Computed values

compound, symmetry, functional, remark, result, experiment
LaYCoAlO₆, #7, r2SCAN, -, magnetic moment 0.00 μB per atom, -
Y₂Sc₃O₇ (001) surface, #12, r2SCAN, -, surface energy γ 1.49 J/m^2, -
Li₃Ba₃LaSm₂O₉ (010) surface, #20, r²SCAN+rVV10, the crystal distorts in a learned potential; 4f levels left out, IE (semilocal DFT) 2.68 eV; EA (semi-local DFT) -0.74 eV, -
K₅Pb₃CuI₁₂, #6, HSEsol, -, computed band gap Eg 3.35 eV, -
low quartz (SiO₂), -, r²SCAN+U, -, magnetic moment 0.00 μB per atom, -
CsNb₃Ge₅, #191, r²SCAN+rVV10, -, magnetic moment 0.00 μB per atom, -
LiAlC, #186, r2SCAN, -, compression modulus 127 GPa, -
In₂GeTe, #115, r²SCAN+rVV10, -, magnetic moment 0.00 μB per atom, -
Cu₆ZnO₈, #225, r2SCAN, the magnetic order is undecided, largest atom-resolved magnetic moment 0.46 μ_B; μ0M 0.12 T; abs(P(EF)) 51 %; energy advantage of parallel spin alignment over the best alternative arrangement -10 meV per magnetic atom, -
Sr3SiO5, P4/ncc, PBEsol, -, volume per atom 14.3 A^3/atom, volume 14.45 Å³/atom (diffraction)
Ti6TlB11, R-3m, r2SCAN, -, density 5.88 g cm⁻³; energy relative to competing phases 28 meV per atom; cohesive energy 6.46 eV atom⁻¹; electronic density of states at the Fermi level N(EF) 0.21 per eV per atom, -
RbCu2PaS4, Cmcm, r2SCAN, -, shear modulus G 18 GPa; Young modulus 45 GPa, -